formula	space group	case	experiment	theory	remark	result
InTe	Fm-3m	pressurized to 1.5 GPa	InTe (Fm-3m) at ambient pressure: volume 29.22 Å³/atom (diffraction)	PBEsol	-	atomic volume 28.1 Å^3/atom
CuMnO2	P-1	-	-	AM05	-	computed bandgap energy 0.38 eV
CoTeO	P4/nmm	-	-	PBEsol	-	crystal density 6.535 g cm⁻³; avg. NN distance rNN 2.062 Å; a 3.654 Å; cell length c 7.711 Å; average distance from the Co site to its 4 nearest neighbors 1.882 Å
KGaTe2	I-42d	at the lattice parameters of AgGaTe2	-	r2SCAN	-	avg. NN distance rNN 2.609 Å; average distance from the K site to its 4 nearest neighbors 2.982 Å
Fe5RhPt2	I4/mmm	-1% (001) biaxial strain	-	PBEsol	-	avg. in-plane stress (+ = tension) -2.811 GPa
Mn7Fe	Fm-3m	-	-	PBEsol	-	νH 0.289; polycrystalline longitudinal elastic wave velocity vl 7.627 km/s; S-wave velocity of the polycrystalline material 4.154 km/s; θD from elastic constants 634.3 K
AuAg5Sn6	P-3m1	-	-	PET-OMat-S (machine-learned potential)	-	min. optical phonon freq. at Γ (imag. as negative) 26.25 cm-1
YMnNi4	F-43m	-	a = 6.972 Å (polycrystal, Debye-Scherrer X-ray diffraction)	r2SCAN	-	a 6.890 Å; crystal density 7.687 g cm⁻³; avg. NN distance rNN 2.560 Å
ZnCoS2	P-4m2	-	-	LDA	-	highest spin magnetic moment among all atomic sites 1.235 Bohr magnetons
Li6AsBi	P-6m2	-	-	WC	-	min. optical phonon freq. at Γ (imag. as negative) 58.44 cm-1
ordered Mg0.5Zn0.5TiPt2	R-3m	-	-	PBEsol	-	atomic volume 15.1 Å^3/atom
In6GaP7	R3	-	-	PBEsol	-	mh* (harmonic average over directions) 0.130 m_e
ordered Mg3Pd4Sb0.5As0.5	P2/m	+0.5% (001) biaxial strain	-	r2SCAN	-	DOS within ~0.4 eV of EF 0.318 states/eV per atom; E(ε) − E(0) 0.530 meV atom⁻¹; avg. in-plane stress (+ = tension) 1.064 GPa
Mg2AgAlTe4	I-42m	-1.5% biaxial strain in the (100) plane, other dimensions held	-	BEEF-vdW	-	mh* (harmonic average over directions) 0.428 m_e; E(ε) − E(0) 3.710 meV atom⁻¹; avg. in-plane stress (+ = tension) -1.232 GPa
U2Cu4Sb5	I4/mmm	-	-	r2SCAN	-	atomic volume 21.5 Å^3/atom
Pd4NiCuSn2	Pmmm	-	-	optB88-vdW	-	DOS within ~0.2 eV of EF 0.409 states/eV per atom
Co4Ni3Cu	P2/m	ε = +2% along [010], all other strain components zero	-	SevenNet-l3i5 (machine-learned potential)	-	E(ε) − E(0) 4.904 meV atom⁻¹; tension-positive uniaxial stress 7.022 GPa
Co3Cu3Sn2	Amm2	-	-	PBEsol	-	DOS within ~0.2 eV of EF 0.932 states/eV per atom; near-EF spin polarization -37.14 %; highest spin magnetic moment among all atomic sites 0.897 Bohr magnetons
Li2CaPbCl6	R3	uniaxially strained by +1.5% along [0001]	-	PBEsol	doubtful	mh* (harmonic average over directions) 2.391 m_e
C24H10F24N10Rh2	P-1	-	a = 9.359, b = 9.434, c = 10.913 Å (100 K, X-ray diffraction, on the paper's own axes)	rVV10	-	a 9.254 Å; unit-cell parameter b 9.311 Å; cell length c 10.61 Å; crystal density 2.168 g cm⁻³; avg. NN distance rNN 1.309 Å
YCuGeS3	P2_1/m	-	-	PET-MAD-S 1.6 (machine-learned potential)	-	GH 24.46 GPa; aggregate Young's modulus Y (VRH) 62.16 GPa; νH 0.271; polycrystalline longitudinal elastic wave velocity vl 4.300 km/s; S-wave velocity of the polycrystalline material 2.411 km/s; θD from elastic constants 289.0 K
Ba6InBiSb	P-6	-	-	SevenNet-0 (machine-learned potential)	-	GH 7.11 GPa; aggregate Young's modulus Y (VRH) 19.05 GPa; elastic constant C11 30.51 GPa; elastic constant C12 18.13 GPa; elastic constant C13 15.52 GPa; elastic constant C33 22.30 GPa
Ba2ZnSeO6	Fm-3m	-	-	vdW-DF3-opt2	-	GH 55.49 GPa; aggregate Young's modulus Y (VRH) 145.0 GPa; elastic constant C11 157.8 GPa; elastic constant C12 108.3 GPa; elastic constant C44 94.44 GPa; νH 0.306
K2MnCl4Br2	I4/mmm	uniaxially strained by +2.4% along [001]	-	PBEsol	-	average Poisson strain -0.736 %
Rh2Pt5	C2/m	uniaxially strained by +1% along [100]	-	LDA (VWN)	-	DOS within ~0.2 eV of EF 1.870 states/eV per atom
NiAgPd2In2	P3m1	-1% (11-20) biaxial strain	-	HISS	-	atomic volume 16.0 Å^3/atom
Pt2CoAl3	P4/mmm	-	-	MACE-MPA-0 (machine-learned potential)	-	B0 205 GPa
LaIrIn2	Cmcm	-	-	optB88-vdW	-	DOS within ~0.2 eV of EF 0.636 states/eV per atom
Ca6Y2O	Fm-3m	-	-	PBEsol	-	E_f -0.45 eV atom⁻¹
NaClF	I4/mmm	-1.6% (110) biaxial strain	-	r2SCAN	-	atomic volume 16.6 Å^3/atom
Eu2SnSeTe2	Immm	-	-	PET-OMat-S (machine-learned potential)	-	E_f -1.30 eV atom⁻¹
Co2Sn	P6_3/mmc	-	-	LAK	-	DOS within ~0.2 eV of EF 0.875 states/eV per atom; near-EF spin polarization -75.68 %; highest spin magnetic moment among all atomic sites 1.926 Bohr magnetons